| formula | symmetry | system | method | calculated band gap [eV] | lab value |
|---|---|---|---|---|---|
| InAlAsP | Pmm2 | on the lattice of InGaAsP | SCAN | 1.20 | - |
| LiO | P-62m | - | PBE | 1.84 | LiO (P63/mmc): optical gap 3.0 eV (powder, 295 K, UV/Vis diffuse reflectance) |
| Ba2CaNb3O9 | Cmmm | +1% uniaxial strain along [100] | PBEsol | 0.00 | - |
| ordered Sn₁.₅Si₀.₅C | P3m1, #156 | at 8 GPa | LDA | 0.00 | - |
| AlN | - | in the GaN lattice | PBEsol0 | 5.27 | unstrained AlN (2H, P63mc): band gap 6.2 eV (direct) |
| YGe2SbTe5 | P3m1 | at 2 GPa | LDA | 0.44 | - |
| InSc₂N₃ | I4/mmm, #139 | in the YSc₂N₃ lattice | PBEsol | 0.57 | - |
| ZnTeO₄ | F-43m, #216 | - | BLYP | 1.70 | - |
| B₂NP | P3m1, #156 | biaxially strained by +2% in the (11-20) plane | GW (G0W0@PBE) | 1.17 | - |
| ordered Hf₀.₅Ti₀.₅S₂ | - | ultrathin sheet, in the HfTiSe₄ lattice | r2SCAN | 1.01 | - |
| Cs4Si3S3 | Fmm2 | - | SCAN | 0.00 | - |
| BiBa₂NbO₆ | P4/mmm, #123 | in the YBa₂NbO₆ lattice | HSE06 | 0.00 | BiBa2NbO6 (double perovskite, R-3): band gap 2.8 eV (film, 300 K, UV-vis-NIR absorption) |
| Mg₄Ag₃Au | Im-3m, #229 | - | PBEsol | 0.00 | - |
| HfNb₂TiSi₄ | Pmmm, #47 | at 10 GPa | r2SCAN | 0.00 | - |
| Ru4GeSi3 | R3 | - | LDA | 0.16 | - |
| TlGaSe₂ | I222, #23 | +1% [010] uniaxial strain | HSE06@PBE | 0.89 | unstrained TlGaSe2 (monoclinic, C2/c): band gap 1.95 eV (indirect) |
| ordered Sc₀.₈₇₅Ga₀.₁₂₅N | P-6m2, #187 | - | LAK | 1.44 | - |
| K₃NaCr₂O₈ | P-3m1, #164 | - | PBE0 | 5.02 | - |
| MgZnTe2 | P3m1 | +4.5% biaxial strain in the (11-20) plane, other dimensions held | HSE06@PBE | 1.72 | - |
| Al₄PAs₂Sb | Pmm2, #25 | - | HSE06@PBE | 1.34 | - |
| AuAsSSe | R3m | at 3 GPa | PBEsol | 0.36 | - |
| ordered AlP₀.₅As₀.₅ | R3m, #160 | biaxially strained by -1% in the (0001) plane | r2SCAN | 1.59 | - |
| Ag2ClBr | P3m1 | - | PBEsol | 0.93 | - |
| Cd₅Hg₅S₂Se₈ | Cm, #8 | - | PBE | 0.00 | - |